DFT results

RuRhP in F-43m, no. 216 / r2SCAN / E<sub>form</sub> -0.6 eV per atom
Ni<sub>3</sub>Zn in P4/mmm, no. 123 / PBEsol / calculated E<sub>g</sub> 0.0 eV
ordered Cs<sub>0.5</sub>K<sub>0.5</sub>S in Imm2, no. 44 / r2SCAN+D3(BJ) / cell volume per atom 38 Å^3/atom
Mg2TeS in Pm / DD-r2SCANH / calculated E<sub>g</sub> 3.8 eV
Hf2Te in I4/mmm / r2SCAN / E<sub>form</sub> -0.3 eV per atom
InBAl3N5 in R3m / LDA (remark: doubtful: it includes the strain energy of another functional's geometry) / E<sub>form</sub> -1.1 eV per atom
ordered AlP<sub>0.5</sub>Sb<sub>0.5</sub> in R3m, no. 160, external pressure of 1 GPa / HSE06 / calculated smallest valence-to-conduction band gap at the same k-point 1.233 eV
ordered Mg<sub>0.5</sub>Zn<sub>0.5</sub>O in R-3m, no. 166 / PET-MAD-S 1.6+D3(BJ) (machine-learned potential) / cell volume per atom 9 Å^3/atom
In5P4Sb in I-4 / HSE06 / E<sub>form</sub> -0.3 eV per atom
TiAgZnIn in Cmm2, no. 35 / SOGGA / density of states N(E) averaged over approximately E<sub>F</sub> ± 0.4 eV 0.578 states/eV per atom
Na<sub>2</sub>CaMgAs<sub>2</sub> in P-4m2, no. 115 / PET-OMat-S (machine-learned potential) / second-order elastic constant C<sub>44</sub> 3.79 GPa / Poisson's ratio ν<sub>H</sub> in the Hill approximation 0.337 / v<sub>L</sub> (polycrystal) 3.851 km s⁻¹ / S-wave velocity of the polycrystalline material 1.911 km s⁻¹ / Debye temperature from elastic wave velocities 213.8 K
rock-salt NaBr in Fm-3m, at 6 GPa / LDA / cell volume per atom 21 Å^3/atom [experiment: NaBr (Fm-3m) at ambient pressure: volume = 26.65 Å³/atom (305 K, diffraction)]